Computed values

We ran DFT (r2SCAN) on cubic Ba2TmReO6 (#225) and found that its occupation n_5p per Ba atom is 5.9, its centre of gravity of the occupied Ba 5p states with respect to the Fermi energy is -13.04 eV, its occupation n_5d per Tm atom is 1.3, its centre of gravity of the occupied Tm 5d states with respect to the Fermi energy is -4.83 eV, its occupation n_5d per Re atom is 4.3 and its centre of gravity of the occupied Re 5d states with respect to the Fermi energy is -4.97 eV.
We ran DFT (r2SCAN) on monoclinic RhZn2Ge2 (#12) and found that its occupation n_4d per Rh atom is 8.6, its centre of gravity of the occupied Rh 4d states with respect to the Fermi energy is -3.15 eV, its occupation n_3d per Zn atom is 10, its centre of gravity of the occupied Zn 3d states with respect to the Fermi energy is -7.62 eV, its occupation n_4s per Ge atom is 1.6 and its centre of gravity of the occupied Ge 4s states with respect to the Fermi energy is -8.83 eV.
We ran r²SCAN+U on tetragonal BaV7O9 (#123) and found that its largest spin magnetic moment in an atom-centered sphere is 1.42 Bohr magnetons.
When K2TeO3 (P-3) is calculated with r²SCAN + SOC, the VB spin splitting is 0.00 meV, the valence-band spin-splitting coefficient α is 0.00 eV Å, the conduction-band spin splitting is 0.00 meV and the CB spin-splitting coefficient α is 0.00 eV Å.
When monoclinic C3H6KNO5 (#14) is calculated with r²SCAN+rVV10, the V/N is 10 Å^3/atom. In the lab, C3H6KNO5 (P21/c) shows a volume of 9.95 Å³/atom (100 K, diffraction).
We ran r²SCAN+rVV10 on orthorhombic Sr2ScGaTe5 (#36) and found that its formation enthalpy is -1.4 eV atom⁻¹.
When Tl3La2HoS6 (C2/m) is calculated with r²SCAN+rVV10 (remark: 4f levels left out), the energy above the ground-state hull is 16 meV per atom, the density ρ is 6.24 g/cc and the formation energy with SOC is -1.697 eV atom⁻¹.
We ran DFT (r2SCAN) on cubic Ba4Cu (#221) and found that its ⟨V_Bader⟩(Ba) is 57.8 Å³ and its ⟨V_Bader⟩(Cu) is 46.7 Å³.
When Rb3CrPu2Se6 (C2/m) is calculated with hybrid DFT (HSE06), the calculated E_g (direct) is 1.52 eV.
When monoclinic MgNiGe2O6 (#15) is calculated with r²SCAN+U, the average Bader charge of Mg is 1.77 e, the average Bader charge of Ni is 1.38 e, the average Bader charge of Ge is 2.45 e and the average Bader charge of O is -1.34 e.
When tetragonal Sr2Pd3AgGa4 (#115) is calculated with DFT (r2SCAN), the occupation n_4p per Ga atom is 2.3 and the centre of gravity of the occupied Ga 4p states with respect to the Fermi energy is -2.57 eV.
We ran DFT (r2SCAN) on monoclinic YNb2Mn9 (#12) and found that its V/N is 16 Å^3/atom.
We ran hybrid DFT (HSE06) on monoclinic Ra2VS4 (#11) and found that its calculated E_g (direct) is 1.92 eV and its calculated E_g^SOC is 1.90 eV.
We ran hybrid DFT (HSE06) on rhombohedral Rb3La3ZrSe8 (#166) and found that its calculated E_g (direct) is 2.46 eV, its calculated E_g^SOC is 2.30 eV and its calculated minimum vertical band gap in the presence of SOC is 2.30 eV.
We ran DFT (r2SCAN) on tetragonal Rh2PdSi (#123) and found that its CIE L* is 82, its CIE 1976 a* coordinate is 1, its CIE 1976 b* coordinate is 4 and its C*_ab is 4.
When monoclinic CuAu3GaAl (#11) is calculated with DFT (r2SCAN), the occupation n_4p per Ga atom is 2.5, the centre of gravity of the occupied Ga 4p states with respect to the Fermi energy is -4.28 eV, the occupation n_3p per Al atom is 2.4 and the centre of gravity of the occupied Al 3p states with respect to the Fermi energy is -4.80 eV.
We ran DFT (r2SCAN) on tetragonal Pd3Cu4Ag (#139) and found that its CIE L* is 83, its CIE 1976 a* coordinate is 0.00, its CIE 1976 b* coordinate is 6 and its C*_ab is 6.
When hexagonal Co5Ni (#189) is calculated with DFT (r2SCAN), the occupation n_3d per Co atom is 7.8, the centre of gravity of the occupied Co 3d states with respect to the Fermi energy is -2.73 eV, the occupation n_3d per Ni atom is 8.8 and the centre of gravity of the occupied Ni 3d states with respect to the Fermi energy is -2.41 eV.
When orthorhombic SrMg2Zn3 (#63) is calculated with DFT (r2SCAN), the real part of the relative permittivity at 633 nm is -15 and the imaginary part of the dielectric function at 633 nm is 23.
We ran r²SCAN+rVV10 on rhombohedral In2Se3 (#167) and found that its shortest In–Se distance is 2.69 Å.
We ran DFT (r2SCAN) on hexagonal Ti3Mn3SiAs2 (#189) and found that its Ti-3d N(E_F) per eV per Ti atom is 0.71, its Mn-3d N(E_F) per eV per Mn atom is 0.49, its Si-3p N(E_F) per eV per Si atom is 0.15, its As-4s N(E_F) per eV per As atom is 0.004 and its As-4p N(E_F) per eV per As atom is 0.048.
When CsRb2AsBr6 (P21/c) is calculated with r²SCAN+rVV10, the ⟨V_Bader⟩(Cs) is 39.7 Å³, the ⟨V_Bader⟩(Rb) is 29.4 Å³, the ⟨V_Bader⟩(As) is 15.9 Å³ and the ⟨V_Bader⟩(Br) is 41.9 Å³.
We ran DFT (r2SCAN) on orthorhombic La2PuS5 (#62) and found that its energy above the ground-state hull is 0.0 meV per atom, its cohesive energy is 5.54 eV atom⁻¹, its density ρ is 6.04 g/cc and its formation energy with SOC is -2.314 eV atom⁻¹.
When A15 Ti3Sb is calculated with DFT (r2SCAN), the mean atomic spin moment of titanium including its induced spin density is 0.86 Bohr magnetons.
We ran r²SCAN+rVV10 on triclinic C10H7Br3N2O (#2) and found that its m_e* is 4.60 m0.
We ran r²SCAN+U on monoclinic Ba3CrSn2O9 (#12) and found that its band-gap shift per unit pressure is 3.4 meV/GPa, its calculated ∂E_g/∂(ln V) is -0.55 eV, its calculated volume deformation potential of the minimum direct band gap is -0.59 eV, its log-log slope of magnetic moment versus volume is 0.59 and its B is 162 GPa.
When HfZrSi2 (P21/m) is calculated with DFT (r2SCAN), the Im ε_inter at ħω = 3 eV is 15 and the Im ε_inter at ħω = 5 eV is 12.
We ran DFT (r2SCAN) on orthorhombic GdFeON (#29) and found that its formation enthalpy is -1.8 eV atom⁻¹.
When monoclinic Li4NiPdO6 (#5) is calculated with r²SCAN+U, the V/N is 8 Å^3/atom.
When Zr2Te (C2/m) is calculated with r²SCAN+rVV10, the occupation n_4d per Zr atom is 3.1, the centre of gravity of the occupied Zr 4d states with respect to the Fermi energy is -1.59 eV, the occupation n_5s per Te atom is 1.7, the centre of gravity of the occupied Te 5s states with respect to the Fermi energy is -12.21 eV, the occupation n_5p per Te atom is 4.3 and the centre of gravity of the occupied Te 5p states with respect to the Fermi energy is -3.95 eV.
When cubic NaBa2TcH6 (#225) is calculated with DFT (r2SCAN), the formation enthalpy is -0.5 eV atom⁻¹.
We ran DFT (r2SCAN) on tetragonal MgHf4Zr5 (#123) and found that its occupation n_5d per Hf atom is 3.0, its centre of gravity of the occupied Hf 5d states with respect to the Fermi energy is -1.51 eV, its occupation n_4d per Zr atom is 3.2 and its centre of gravity of the occupied Zr 4d states with respect to the Fermi energy is -1.41 eV.